Simulation summary

DFT-LDA gives Hf4Ru3Co in Pmmm (+0.5% biaxial strain in the (001) plane) a calculated band gap of 0.0 eV.
PBEsol+DMFT gives NbHgI4 in C2/m a calculated band gap of 0.0 eV.
DFT-LDA predicts that Ca4SSe3 in R-3m has a calculated band gap of 1.9 eV.
PBE0@PBE predicts that ilmenite-type zinc metastannate (+0.5% uniaxial strain along [0001]) has a calculated band gap of 4.0 eV. Experiment gives unstrained ZnSnO3 (R-3) a band gap of 3.7 eV (powder, optical absorption).
HSE06+D3 predicts that CH7N3O3 in P21/c has a calculated band gap of 5.5 eV.
DFT (PBEsol) gives MgCdPt4Ga2 in Cmmm a calculated band gap of 0.0 eV.
MVS gives Ba4CaTe5 in R-3m a calculated band gap of 2.2 eV.
v2-sregTM predicts that FeIr2Ga in Fm-3m (at 6 GPa) has a calculated band gap of 0.0 eV.